Computed values

Crystal & Space group & Case & Functional & Remark & Result & measured \\
\hline
Ni2Co3 & I4/mmm & - & EAM (force field) & - & elastic stiffness coefficient c$_{11}$ 153.1 GPa; elastic stiffness coefficient c$_{12}$ 180.2 GPa; elastic stiffness coefficient c$_{13}$ 157.4 GPa; elastic stiffness coefficient c$_{33}$ 189.7 GPa; elastic stiffness coefficient c$_{44}$ 113.0 GPa & - \\
cubic MoPbO$_{4}$ & P2$_{1}$3 & - & PBEsol & - & formation energy per atom -1.81 eV/atom & MoPbO4 (wulfenite, I41/a): formation enthalpy -1051.9 kJ/mol, or -1.817 eV/atom (298.15 K) \\
tetragonal SrAgPdGe$_{2}$ & I$\bar{4}$m2 & - & r2SCAN & - & product of resistivity and electron mean free path along the c direction 10.42 10⁻¹⁶ Ω m² & - \\
AgZn2AlTe4 & I-42m & - & PET-OMat-S (machine-learned potential) & - & volume 30.5 Å³/atom & - \\
Ba2WO5 & C2/c & - & HSE06 & - & Debye temperature Θ$_{D}$ from the average sound velocity 321.9 K & - \\
Mo2GaC MAX phase & P63/mmc & -1% biaxial strain in the (0001) plane & HSE06 & - & lowest Γ-point phonon frequency excluding acoustic modes (imaginary reported as negative) 80.05 1/cm & - \\
cubic K$_{2}$TiRuC$_{6}$ & Fm$\bar{3}$m & - & HSE06 & - & average DOS within approximately ±0.2 eV of the Fermi level 0.393 states/eV per atom & - \\
hexagonal ordered SrGa$_{1.5}$Al$_{0.5}$ & P$\bar{6}$m2 & - & LDA & - & volume 24.8 Å³/atom & - \\
orthorhombic PtAu$_{5}$ & Cmmm & - & r2SCAN & without LO-TO splitting & highest-frequency Γ mode without LO–TO splitting 150 1/cm & - \\
rhombohedral AgPdSn & R$\bar{3}$m & - & PBEsol & - & average DOS within approximately ±0.2 eV of the Fermi level 0.384 states/eV per atom; free-carrier plasma energy averaged over all directions 5.995 eV; intraband plasma frequency ω$_{p}$ (E ∥ ab) 6.624 eV; c-axis unscreened plasma energy 4.481 eV; orientationally averaged ρλ figure of merit 11.75 10⁻¹⁶ Ω m²; in-plane ρ$_{0}$ × λ (⊥ c) 10.03 10⁻¹⁶ Ω m² & - \\
orthorhombic W$_{3}$Mn & Cmmm & - & r2SCAN & - & average DOS within approximately ±0.2 eV of the Fermi level 0.618 states/eV per atom; average v$_{F}$ 4.798 10⁵ m/s; spin polarization near the Fermi level -4.15 %; largest single-site spin moment (m$_{max}$) 2.894 Bohr magnetons & - \\
rhombohedral B$_{3}$N$_{2}$P & R32 & - & SCAN0 & - & computed bandgap energy 3.60 eV & - \\
FeSi & Pm-3m & at 12 GPa & GW (G0W0@PBEsol) & - & computed bandgap energy 0.00 eV & FeSi (ε, B20, P213) at ambient pressure: band gap 0.06 eV \\
monoclinic ordered Sc$_{2}$Se$_{1.5}$S$_{0.5}$Te & C2 & - & PBEsol & - & lowest Γ-point phonon frequency excluding acoustic modes (imaginary reported as negative) 26.30 1/cm & - \\
NiAs-type scandium monotelluride & P6$_{3}$/mmc & ε_[11$\bar{2}$0] = +3%, uniaxial & optB86b-vdW & - & average DOS within approximately ±0.2 eV of the Fermi level 0.886 states/eV per atom & - \\
BaPdGeSi2 & I4mm & - & PBEsol & - & lowest Γ-point phonon frequency excluding acoustic modes (imaginary reported as negative) 111.7 1/cm & - \\
cubic yttrium niobate & F$\bar{4}$3m & - & PBEsol & - & formation energy per atom -3.02 eV/atom & - \\
hexagonal Hf$_{2}$OSe & P6$_{3}$/mmc & - & SCAN+rVV10 & - & average DOS within approximately ±0.2 eV of the Fermi level 0.253 states/eV per atom & - \\
ZrNi2Si2 & I4/mmm & - & PET-OMAD-S (machine-learned potential) & - & volume 13.4 Å³/atom & volume 13.61 Å³/atom (diffraction) \\
monoclinic ordered Sr$_{0.5}$Ca$_{0.5}$BiF$_{5}$ & C2 & - & SOGGA & - & m$_{e}$* 1.41 m0 & - \\
NbRu2 & P-6m2 & - & HSE06 & - & formation energy per atom 0.05 eV/atom & - \\
Na2CdSnTe4 & I-4 & on the lattice of Na2ZnSnTe4 & MACE-MPA-0 (machine-learned potential) & without LO-TO splitting & highest-frequency Γ mode without LO–TO splitting 189 1/cm & - \\
cubic mercury peroxide & Pa$\bar{3}$ & at 15 GPa & PBEsol & - & average DOS within approximately ±0.4 eV of the Fermi level 0.235 states/eV per atom & - \\
orthorhombic MgMn$_{2}$NAs & Cmcm & - & HSE06 & doubtful: a missing or small moment may come from starting with too little spin, or none & volume 11.8 Å³/atom & - \\
trigonal In$_{5}$AlP$_{6}$ & P3m1 & same cell size and shape as In$_{5}$AlAs$_{6}$ & HSE06 & - & computed lowest direct band-gap energy E$_{dir}$ 1.075 eV & - \\
orthorhombic In$_{5}$AsP$_{2}$SO$_{2}$ & Pmm2 & - & HSE06 & doubtful: it includes the strain energy of another functional's geometry & ΔE$_{mix}$ vs. Pmm2 In$_{5}$As$_{3}$SO$_{2}$ and Pmm2 In$_{5}$P$_{3}$SO$_{2}$ 2.203 meV/atom & - \\
tetragonal CuAuSn & P4$_{2}$/mmc & - & LDA & - & average DOS within approximately ±0.4 eV of the Fermi level 0.385 states/eV per atom & - \\
cubic CuSn$_{2}$ & Fm$\bar{3}$m & same cell size and shape as IrSn$_{2}$ & SevenNet-0 (machine-learned potential) & - & lowest Γ-point phonon frequency excluding acoustic modes (imaginary reported as negative) 96.39 1/cm & - \\
orthorhombic ordered In$_{0.5}$Ga$_{0.5}$P & Pmc2$_{1}$ & - & HSEsol & - & computed lowest direct band-gap energy E$_{dir}$ 1.735 eV & In0.5Ga0.5P (alloy, F-43m): band gap 1.98 eV \\
rutile-type ZrO2 & P42/mnm & at 2 GPa & rigid-ion Morse (force field) & - & lowest Γ-point phonon frequency excluding acoustic modes (imaginary reported as negative) 137.3 1/cm & - \\
cubic aluminium vanadate & Fd$\bar{3}$m & - & r2SCAN & - & direction-averaged hole mass m$_{h}$ (harmonic mean) 1.425 m0 & - \\
LiIBr2 & P63/mmc & - & r2SCAN & doubtful & static dielectric constant 14.4 & - \\